DFT results

We ran B3LYP on Ga2AlB2N5 in Cm, #8 and found that its theoretical smallest direct gap is 4.482 eV.
We ran r²SCAN50 on ZnSiN2 in I-42d and found that its theoretical smallest direct gap is 7.722 eV.
When NbMoCN in P-6m2 is calculated with PET-OMat-S (machine-learned potential), the shear modulus (Hill average) is 172.5 GPa, the Young's modulus (Hill average) is 435.3 GPa, the elastic constant C11 is 474.8 GPa, the elastic constant C12 is 180.8 GPa, the elastic constant C13 is 204.1 GPa and the elastic constant C33 is 651.5 GPa.
When ordered In0.2Ga0.2Al0.6N in R3m, #160 is calculated with DFT (LDA), the volume is 11.4 Å³ per atom.
We ran DFT-HSE06 on MgCd2S3 in P-3m1 (-1.5% biaxial strain in the (0001) plane, other dimensions held) and found that its theoretical band gap is 1.89 eV.
We ran DFT-HSE06 on SrCuYS3 in Cmcm, #63 and found that its density is 4.262 g/cm³, its mean distance to the nearest neighbour is 2.519 Å, its lattice constant a is 3.941 Å, its lattice constant b is 13.02 Å, its lattice constant c is 10.21 Å and its mean distance from the Y site to its 6 nearest neighbours is 2.740 Å.
When ScMg3AlO6 in R3m, #160 is calculated with DFT-r2SCAN, the theoretical smallest direct gap is 4.490 eV.
We ran MACE-MPA-0 (machine-learned potential) on ordered In0.2Ga0.8P in R3m, #160 (+2% uniaxial strain parallel to [0001]) and found that its volume is 22.3 Å³ per atom.
When TiAl2 in P6222, #180 (keeping the TiSi2 lattice) is calculated with HISS, the lowest optical phonon at the zone centre (negative if imaginary) is -156.5 cm⁻¹.
We ran r²SCAN+rVV10 on NiCu2Sn2 in P-6m2, #187 (keeping the PdCu2Sn2 lattice) and found that its density of states within about 0.2 eV of the Fermi level is 0.301 states/eV per atom.
When SrYAu2Zn2 in P-3m1, #164 is calculated with DFT-PBEsol, the volume is 22.2 Å³ per atom.
We ran optPBE-vdW on MgV2Cl6 in C2/m (remark: not the ground state) and found that its net moment is 0.67 μB per atom.
When ordered Cs0.5Rb0.5CaAs0.5Sb0.5 in P4mm, #99 is calculated with DFT-PBEsol, the theoretical band gap is 1.52 eV.
We ran rVV10 on YAt3 in Cmcm (remark: without LO-TO splitting) and found that its top optical phonon is 158 cm⁻¹.
We ran DFT-r2SCAN on NaCaCdSb in F-43m, #216 (remark: doubtful: the gap is so narrow that the bands may be inverted) and found that its mean electron mass is 0.46 electron masses.
We ran DFT-PBEsol on FeCo2AlC in P4/mmm, #123 (biaxially strained by +2% in the (100) plane) and found that its lowest optical phonon at the zone centre (negative if imaginary) is 164.8 cm⁻¹.
When TaPt2 in Cmcm, #63 (-1.5% uniaxial strain parallel to [100]) is calculated with DFT-r2SCAN, the lowest optical phonon at the zone centre (negative if imaginary) is 52.11 cm⁻¹.
When NaMoAl2F6 in Fm-3m is calculated with DFT-r2SCAN, the energy of formation is -2.05 eV per atom.
We ran DFT-PBEsol on ordered Ga0.6In0.4As0.8Sb0.2 in Cm, #8 and found that its volume is 25.9 Å³ per atom.
We ran PET-OMat-S (machine-learned potential) on ordered Hf0.5Ti0.5Ge0.5Si1.5 in C2, #5 and found that its volume is 15.7 Å³ per atom.
When w-BN in P63mc (-4.5% uniaxial strain along [11-20]) is calculated with DD-r²SCANH, the theoretical smallest direct gap is 10.25 eV. As measured, BN (hexagonal (layered), P63/mmc) has a smallest direct gap of 6.42 eV (film, 300 K, photocurrent excitation spectroscopy).
When SrZnO2 in Pnma, #62 (under an applied pressure of 4 GPa) is calculated with DFT-PBEsol, the theoretical band gap is 2.30 eV. Measurements on SrZnO2 (Pnma) find a band gap of 3.95 eV (nanostructure, optical absorption edge).
When YGa3Al2N6 in P-4m2 is calculated with DFT-PBEsol, the volume is 12.0 Å³ per atom.
We ran mBEEF on α-Sr2VO4 in I4/mmm (+2.4% biaxial strain in the (100) plane, other dimensions held) and found that its density of states within about 0.2 eV of the Fermi level is 0.305 states/eV per atom, its spin polarisation near the Fermi level is 99.92 % and its largest spin moment on one atom is 1.064 μB.
We ran DFT-r2SCAN on TaMoNiAl in F-43m, #216 and found that its energy of formation is -0.18 eV per atom.
When Pd2B in Pnnm, #58 (ε = +2% along [001], all other strain components zero) is calculated with DFT-HSE06, the lowest optical phonon at the zone centre (negative if imaginary) is 84.89 cm⁻¹.
We ran DFT-r2SCAN on PtNiSi2 in Pmc21, #26 and found that its energy of formation is -0.58 eV per atom.
When LaCoP in I41md, #109 (biaxially strained by +0.8% in the (001) plane) is calculated with DFT-r2SCAN, the density of states within about 0.2 eV of the Fermi level is 1.022 states/eV per atom, the energy relative to the unstrained cell is 1.419 meV/atom and the mean in-plane stress, positive in tension is 1.398 GPa.
When TaSe2H in R3m, #160 (keeping the TaS2H lattice) is calculated with HSE06+D3, the lowest optical phonon at the zone centre (negative if imaginary) is 170.7 cm⁻¹.
We ran DFT-PBEsol on Hg2AgInSe4 in I-42m, #121 and found that its bulk modulus is 53 GPa.
We ran DFT-HSE06 on C15 TaCr2 (remark: without LO-TO splitting) and found that its top optical phonon is 417 cm⁻¹.
When Zn5SnSi in P4/mmm, #123 is calculated with r²SCAN+SOC, the volume is 17.4 Å³ per atom.